{"formula": "SrMgS2O8", "sg": "R-3", "case": "+1.5% biaxial strain in the (0001) plane", "xc": "HSE06 hybrid DFT", "computed band gap [eV]": 7.97}
{"formula": "TiRhAl₆", "sg": "P4/mmm", "xc": "HISS", "computed band gap [eV]": 0.00}
{"formula": "CdHgZn₂S₄", "sg": "P3m1", "xc": "r2SCAN meta-GGA", "computed band gap [eV]": 1.13}
{"formula": "BaPbHf₂O₆", "sg": "Imm2", "xc": "DD-r²SCANH+SOC", "computed band gap [eV]": 5.22}
{"formula": "LuCuO2", "sg": "P63/mmc", "xc": "TPSSh", "computed band gap [eV]": 3.33}
{"formula": "zinc-blende InSb", "sg": "F-43m", "measured": "band gap 0.17 eV (sphalerite, 300 K, direct)", "xc": "HSE06 hybrid DFT", "computed band gap [eV]": 0.30}
{"formula": "LaYPt₂B₂N₂", "sg": "P4mm", "xc": "HSE06 hybrid DFT", "computed band gap [eV]": 0.00}
{"formula": "scheelite SrWO4", "sg": "I41/a", "case": "-1.5% uniaxial strain along [110]", "xc": "HISS", "computed band gap [eV]": 6.84}
{"formula": "YCo₄Ga", "sg": "F-43m", "case": "-3% uniaxial strain along [001]", "xc": "SCAN", "computed band gap [eV]": 0.00}
{"formula": "MoCo", "sg": "Pmma", "xc": "r2SCAN meta-GGA", "computed band gap [eV]": 0.00}
{"formula": "TiPd2Zn", "sg": "I4/mmm", "xc": "GGA-PBEsol", "computed band gap [eV]": 0.00}
{"formula": "LiBO₂", "sg": "Cc", "measured": "LiBO2 (P21/c): optical gap 7.56 eV (vacuum-UV transmission cutoff)", "xc": "HSE06 hybrid DFT", "computed band gap [eV]": 7.04}
{"formula": "Si₅C", "sg": "Imm2", "case": "at 6 GPa", "xc": "GFN1-xTB (tight binding)", "computed band gap [eV]": 0.00}
{"formula": "ordered Mg₀.₅Hg₀.₅S", "sg": "R-3m", "xc": "r²SCAN+D3(BJ)", "computed band gap [eV]": 1.88}
{"formula": "YNiHgGe₂", "sg": "I-4m2", "case": "+1.5% biaxial strain in the (001) plane", "xc": "HISS", "computed band gap [eV]": 0.00}
{"formula": "SnSiC", "sg": "Cm", "xc": "r²SCAN+SOC", "computed band gap [eV]": 0.00}
{"formula": "Zr₃Ir₆Fe₂Co", "sg": "C2/m", "xc": "WC", "computed band gap [eV]": 0.00}
{"formula": "Na2LiTlI4", "sg": "Cmmm", "case": "-0.5% biaxial strain in the (010) plane", "xc": "RS-DDH", "computed band gap [eV]": 4.20}
{"formula": "ordered Ta₂Ge₀.₅Si₀.₅", "sg": "I422", "xc": "HSE06 hybrid DFT", "computed band gap [eV]": 0.00}
{"formula": "TaNbWMn", "sg": "Imm2", "xc": "PBEsol+DMFT", "computed band gap [eV]": 0.00}
{"formula": "LiSr4B3N6", "sg": "Im-3m", "case": "on the lattice of LiCa4B3N6", "xc": "HSE06 hybrid DFT", "computed band gap [eV]": 3.63}
{"formula": "YSc₄GaN₆", "sg": "Pmmm", "xc": "vdW-DF3-opt2", "computed band gap [eV]": 0.25}
{"formula": "SnSbAsO₆", "sg": "P312", "xc": "r2SCAN meta-GGA", "computed band gap [eV]": 1.72}
{"formula": "In2Ga2STe3", "sg": "Pm", "xc": "HISS", "computed band gap [eV]": 1.21}